Calculated properties

| Compound | Space group | Case | experiment | Theory | Remark | Calculated electronic band gap [eV] |
|---|---|---|---|---|---|---|
| BaGa$_{2}$Al$_{4}$ | - | (110) film, with a thickness of about 9 Å, orientation given in the ordered crystal's own axes | - | DFT-HSE06 | - | 0.00 |
| (110) V$_{3}$AsN surface | Cmcm, no. 63 | 5.9 Å thin film | bulk V3AsN (filled Re3B type, Cmcm): band gap 0 eV (a metal, no gap) | HSEsol | - | 0.00 |
| La2Cu3Ga6 | P-62m | (10-10) surface, 19.7 Å film | - | HISS | - | 0.00 |
| TiSi | Cmcm, no. 63 | - | TiSi (Pnma): band gap 0 eV (metallic, no gap) | DFT-PBEsol | - | 0.00 |
| Hf4GeSi | P4/mcc | (101) surface, 6.1 Å film | - | DFT-HSE06 | - | 0.00 |
| (010) Sc$_{4}$FeTe surface | C2/c, no. 15 | 12.1 Å thin film | - | DFT-PBEsol | - | 0.00 |
| NiFe | P4/nmm | (100) surface, 7.3 Å film | - | DFT-r2SCAN | - | 0.00 |
| (100) MgZn$_{2}$SSe$_{2}$ surface | I$\bar{4}$m2, no. 119 | 4.0 Å thin film | - | DFT-HSE06 | - | 3.62 |
| TaSn$_{2}$Se$_{6}$ | C2/m, no. 12 | sheet, 1L | - | DFT-r2SCAN | - | 0.00 |
| (311) Sr$_{2}$Rh surface | Fm$\bar{3}$m, no. 225 | 10.9 Å thin film | - | HISS | - | 0.00 |
| AuHS | Aem2, no. 39 | - | - | HSE12 | - | 3.26 |
| Ta3VN4 | P-6m2 | - | - | DFT-r2SCAN | - | 0.00 |
| ZrTiNb$_{2}$Mn$_{8}$ | P3m1, no. 156 | - | - | DFT-HSE06 | doubtful: the cell isn't fully relaxed | 0.00 |
| Ag$_{2}$CdGeS$_{4}$ | I$\bar{4}$2m, no. 121 | - | Ag2CdGeS4 (orthorhombic, Pna2_1, Pna21): band gap 2.32 eV | DFT-HSE06 | - | 1.66 |
| (110) K$_{2}$Pd$_{3}$Te$_{4}$ surface | Fmmm, no. 69 | 11.4 Å thin film | - | HISS | - | 0.00 |
| LaPtAuSi$_{2}$ | P4/nmm, no. 129 | - | - | DFT-HSE06 | - | 0.00 |
| Pd4AuCu | - | (110) film, about 12 Å thick, with Li for the outermost Au | - | optPBE-vdW | - | 0.00 |
| (001) NiB surface | Pnma, no. 62 | 11.8 Å thin film | bulk NiB (Cmcm): band gap 0 eV (metallic, no gap) | DFT-PBEsol | - | 0.00 |
| (11$\bar{2}$0) GaAl$_{4}$N$_{2}$As$_{3}$ surface | R3m, no. 160 | 7.3 Å thin film | - | HISS | doubtful: the cells may differ in a second way, such as a distortion that only some of them made, so their differences needn't come from the stated change | 2.37 |
| Cs2CaICl3 | Immm | - | - | DFT-HSE06 | - | 5.46 |
| (100) Cu$_{2}$GeSeTe$_{2}$ surface | Imm2, no. 44 | 8.5 Å thin film | - | DFT-PBEsol | - | 0.00 |
| MoCu$_{5}$ | P4/mmm, no. 123 | - | - | DFT-HSE06 | - | 0.00 |
| In$_{2}$Ga$_{3}$PAs$_{4}$ | Imm2, no. 44 | - | - | HSEsol | - | 0.85 |
| Sb$_{2}$SeTe$_{2}$ | P2$_{1}$/m, no. 11 | - | Sb2SeTe2 (alloy, R-3m): band gap 0.38 eV (4.2 K, infrared transmission) | rVV10 | doubtful: the gap is so narrow that the bands may be crossed or inverted | 0.04 |
| (001) HfZr$_{2}$ surface | Cmcm, no. 63 | 5.1 Å thin film | bulk HfZr2 (phase not stated): band gap 0 eV (a metal, no gap) | DFT-PBEsol | - | 0.00 |
| HfTaV2S8 | P2/m | - | - | HLE17 | - | 0.00 |
| Rb$_{2}$NbO$_{3}$F | - | (100) film, ≈10 Å thick, Rb → Cs substitution at the outermost Rb sites | - | DFT-HSE06 | - | 1.76 |
| Ni$_{3}$Bi$_{2}$Te$_{2}$ | - | (001) film, thickness: approx. 12 Å, indexing: ordered cell, substitution: As for outermost Bi | - | HISS | - | 0.00 |
| (100) LiAgMoO$_{4}$ surface | I$\bar{4}$, no. 82 | 12.6 Å thin film | - | DFT-HSE06 | - | 4.38 |
| (010) LaTeO$_{4}$F surface | C2/m, no. 12 | 7.6 Å thin film | - | DFT-HSE06 | - | 5.11 |
| (101) TiNi$_{2}$Si$_{3}$ surface | I4/mmm, no. 139 | 7.3 Å thin film | - | DFT-HSE06 | - | 0.00 |
| FeSnPb2O6 | R3 | - | - | rev-vdW-DF2 | - | 0.00 |